{"formula": "dicesium sulfide (Cs₂S)", "sg": "Pnma", "measured": "volume 39.93 Å³/atom (diffraction)", "xc": "r²SCAN+rVV10", "V/N [A^3/atom]": 39.0}
{"formula": "Mg₅Cu₃Sb₅", "sg": "Imm2", "xc": "r²SCAN", "V/N [A^3/atom]": 21.8}
{"formula": "rock-salt manganous oxide", "measured": "volume 10.97 Å³/atom (diffraction)", "xc": "r²SCANh", "V/N [A^3/atom]": 10.8}
{"formula": "NaMg2Zr2C", "sg": "P-3m1", "xc": "r²SCAN", "V/N [A^3/atom]": 21.9}
{"formula": "KSn2Cl5", "sg": "I4/mcm", "xc": "r²SCAN+rVV10", "V/N [A^3/atom]": 26.9}
{"formula": "ordered Ge₀.₇₅Si₀.₂₅O₂", "sg": "P2₁/c", "xc": "r²SCAN", "V/N [A^3/atom]": 8.9}
{"formula": "LaTbNi₂Si₄", "sg": "Amm2", "xc": "r²SCAN", "V/N [A^3/atom]": 17.1}
{"formula": "La₃SbAs₂", "sg": "P4/nmm", "xc": "r²SCAN+rVV10", "V/N [A^3/atom]": 31.2}
{"formula": "CsLa2H2S2", "sg": "R-3m", "xc": "r²SCAN", "V/N [A^3/atom]": 25.1}
{"formula": "La₂OsSiAs", "sg": "P4/nmm", "xc": "r²SCAN", "V/N [A^3/atom]": 25.2}
{"formula": "CaBeZnAs₂", "sg": "P-3m1", "xc": "r²SCAN+rVV10", "V/N [A^3/atom]": 19.1}
{"formula": "KLaSnH", "sg": "Cmcm", "xc": "r²SCAN", "V/N [A^3/atom]": 29.7}